First-principles data

Task: estimate the PBE+D3(BJ) result for the rutile germania(100) surface (P4_2/mnm) (11.2 Å slab).
Answer: conduction band minimum below the vacuum level 6.52 eV

Q: What does PBEsol give for the trigonal Al3ScO6(10-10) surface (P-3m1) (10.9 Å slab)?
A: The conduction band minimum below the vacuum level is 3.20 eV.

Task: estimate the PBEsol result for the B2 potassium chloride(110) surface (10.6 Å slab).
Answer: conduction band minimum below the vacuum level 1.21 eV
Experimentally, KCl (Fm-3m) has an electron affinity of 0.6 eV (published photoelectric threshold minus luminescence-excitation gap).

Q: What does PBE give for the (110) surface of ZrSiO4 (I41/amd) (9.4 Å film)?
A: The conduction band minimum below the vacuum level is 3.60 eV.

Task: estimate the HSE06@PBE result for the calcium carbide-II(010) surface (C2/c) (8.2 Å slab).
Answer: conduction band minimum below the vacuum level 2.80 eV

Task: estimate the PBEsol result for the tetragonal hafnia(100) surface (3.6 Å slab).
Answer: conduction band minimum below the vacuum level 2.18 eV
When HfO2 (phase not stated) is measured, the electron affinity is 2.7 eV.

Q: What does PBE+D3(BJ) give for a sheet of Sn4Se3S5 (Cm) (1 layer) (remark: doubtful)?
A: The conduction band minimum below the vacuum level is 5.29 eV.

Task: estimate the HSE06@PBE result for the w-boron nitride(10-10) surface (P6_3mc) (8.9 Å slab).
Answer: conduction band minimum below the vacuum level 1.98 eV
Experiment gives BN (cubic, F-43m) an electron affinity of -0.3 eV.